| formula | symmetry | system | functional | calculated electronic band gap [eV] | measured |
|---|---|---|---|---|---|
| InAl4P3As2 | Imm2, no. 44 | - | r2SCAN | 1.63 | - |
| ordered GeS0.5Te0.5 | Cm, no. 8 | (010) slab, film thickness 8.0 Å | HSE06@PBE | 1.19 | - |
| Pb4C3Ge | P3m1, no. 156 | - | PBE | 0.00 | - |
| alpha-ZrSi | Pnma | (010) surface, 9.5 Å film | PBE | 0.00 | bulk ZrSi (B27, Pnma): band gap = 0 eV (metallic, no gap) |
| Ga3AlAs3Sb | Cm, no. 8 | - | vdW-DF | 0.50 | - |
| Sn8SSe5Te2 | Pm, no. 6 | - | optB88-vdW | 0.85 | - |
| SnGeSb4Te8 | C2/m, no. 12 | 2D sheet, 1-layer-thick film | HSE06@PBE | 0.87 | - |
| GeSSe | P3m1 | sheet, 2 layers | r2SCAN | 0.19 | - |
| B3P2Sb | P3m1, no. 156 | (11-20) slab, film thickness 6.8 Å | LDA | 0.24 | - |
| In2GaAl3Sb6 | Cm | - | PBEsol | 0.41 | - |
| Se7S | Cm, no. 8 | - | rev-vdW-DF2 | 0.00 | - |
| hafnium oxide | Pca21, no. 29 | (100) slab, film thickness 5.2 Å | PBE | 4.11 | bulk HfO2 (phase not stated): band gap = 5.8 eV (approximate value) |
| 4Ha-niobium diselenide | - | 2D sheet, 3 layers thick | r2SCAN | 0.00 | bulk NbSe2 (P-6m2): band gap = 0 eV (a metal, no gap) |
| Mg2PCl | P-6m2, no. 187 | - | PBE | 1.23 | - |
| In2GaAlP2As2 | Pm, no. 6 | - | GLLB-SC | 1.09 | - |
| LaCu2Pt3 | Cmmm, no. 65 | - | PBEsol | 0.00 | - |